Calculated properties

According to SevenNet-l3i5 (machine-learned potential), Hf2Mn3Fe (R-3m) has a volume of 14.3 Å³/atom.

According to AM05, ZnPt2Si2 (C2/m) has a volume of 15.8 Å³/atom.

According to r2SCAN meta-GGA, Cs$_{3}$RbBr$_{4}$ (Cmmm) has a volume of 47.1 Å³/atom.

At the r2SCAN+D3(BJ) level, K$_{4}$H$_{3}$F (I4/mmm) (at 3 GPa) shows a volume of 18.4 Å³/atom.

At the r2SCAN+D3(BJ) level, CaO (+1.6% uniaxial strain along [110]) shows a volume of 13.7 Å³/atom. Measurements on unstrained CaO (Fm-3m) find a volume of 13.97 Å³/atom (293 K, diffraction).

At the vdW-DF3-opt2 level, GaAl$_{3}$N$_{4}$ (P3m1) (at 5 GPa) shows a volume of 10.6 Å³/atom.

According to DFT-LDA, NaAlSe$_{2}$S (Cm) has a volume of 22.4 Å³/atom.

At the HISS level, hexagonal close-packed Zn (started as Cmcm) shows a volume of 14.8 Å³/atom. When it is measured, the volume is 15.21 Å³/atom (diffraction).

According to HISS, LuTaN$_{2}$ (P6$_{3}$/mmc) has a volume of 11.4 Å³/atom.

At the PET-OMat-S (machine-learned potential) level, ZnCd3SSe2Te (P1) shows a volume of 28.7 Å³/atom.

At the DFT (PBEsol) level, Co$_{3}$NiTe$_{4}$O$_{4}$ (I4mm) shows a volume of 17.3 Å³/atom.

At the DFT (PBEsol) level, CaScLi$_{2}$Ga$_{2}$ (P$\bar{3}$m1) (+1.5% biaxial strain in the (0001) plane) shows a volume of 20.6 Å³/atom.

At the r2SCAN meta-GGA level, rhombohedral Al4C3 (R-3m) (-0.5% uniaxial strain along [1-100]) shows a volume of 11.4 Å³/atom. As measured, unstrained Al4C3 (R-3m) has a volume of 11.42 Å³/atom (diffraction).

According to DFT (PBEsol), In$_{3}$GaPSb$_{3}$ (R3m) (at 2 GPa) has a volume of 29.6 Å³/atom.

At the r2SCAN+rVV10+SOC level, K$_{2}$CaCdSb$_{2}$ (P$\bar{4}$m2) shows a volume of 34.0 Å³/atom.

At the optB86b-vdW level, CoPd3 (I4/mmm) shows a volume of 14.0 Å³/atom.

At the r2SCAN+rVV10 level, Fe$_{2}$CoPtNi$_{2}$ (P4mm) shows a volume of 11.9 Å³/atom.

According to SOGGA, Na$_{2}$ScO$_{6}$Cl (R$\bar{3}$) has a volume of 10.0 Å³/atom.

At the optB88-vdW level, Nb$_{10}$MnRe (I4/mmm) shows a volume of 17.1 Å³/atom.

According to SevenNet-l3i5 (machine-learned potential), Lu4O4HF3 (Pm) has a volume of 12.4 Å³/atom.

According to HSE06 hybrid DFT, CuAgCdGeS$_{2}$Te$_{2}$ (P1) has a volume of 25.7 Å³/atom.

According to HSE06 hybrid DFT, In2MnHgF6 (Fm-3m) has a volume of 20.3 Å³/atom.

At the DFT-LDA level, CuO (Pnma) shows a volume of 9.2 Å³/atom. In the lab, CuO (C2/c) shows a volume of 10.13 Å³/atom (diffraction).

According to optB88-vdW, Ti$_{4}$Al (I4/m) has a volume of 16.7 Å³/atom.